Simulation summary

Within DFT-PBEsol, CaYSbS in P4/mmm is found to have a volume of 26.0 Å³/atom.

Within DFT-PBE, WNiAl3 in I4mm is found to have a volume of 14.2 Å³/atom.

Within MACE-MPA-0 (machine-learned potential), Ag3Cu3Sn2 in Pmm2 (+1% biaxial strain in the (001) plane) is found to have an energy relative to the unstrained cell of 0.901 meV/atom and a mean in-plane stress, positive in tension of 0.844 GPa.

ordered Sn0.5Si0.5C in P3m1 was studied in DFT (LDA), where its transverse speed of sound in a polycrystal equals 4.902 km/s and its elastic Debye temperature equals 692.4 K.

Within PET-OMAD-S (machine-learned potential), ordered Si1.5Ge0.5C in I-4m2 (uniaxially strained by +0.8% along [110]) is found to have a volume of 13.2 Å³/atom.

Within PBE+D3(BJ), CrVS4 in P-6m2 is found to have a formation energy of -0.89 eV/atom.

Within DFT-PBEsol, GeSiN2O in P21 (uniaxially strained by +1% along [010]) is found to have a volume of 13.1 Å³/atom.

Within DFT-PBE, NbW2MoSe8 in Pmm2 (-1% uniaxial strain along [001]) (remark: doubtful: the average over energy may be far from the value at the Fermi level itself, and can even change the other way) is found to have a density of states within about 0.4 eV of the Fermi level of 0.270 states/eV per atom.

TiCo in P4/nmm was studied in PET-OMat-S (machine-learned potential), where its formation energy equals -0.17 eV/atom. When TiCo (Pm-3m) is measured, the formation enthalpy is -82.6 kJ/mol (298 K, direct synthesis calorimetry).

Within optB86b-vdW, TiC (titanium carbide) in Fm-3m (in the VC lattice) (remark: without LO-TO splitting) is found to have a highest zone-center phonon of 651 cm-1.

Within DFT-PBE, Ga5AlN6 in Cm is found to have a lattice constant a of 16.64 Å, a lattice constant b of 3.203 Å, a lattice constant c of 5.211 Å, a density of 5.496 g/cm³, a mean distance to the nearest neighbour of 1.945 Å and a β of the conventional cell of 90.03 °.

InLiSe in P4/mmm was studied in optB86b-vdW (remark: doubtful), where its density of states within about 0.2 eV of the Fermi level equals 0.360 states/eV per atom and its mean Fermi velocity equals 6.849 10⁵ m/s.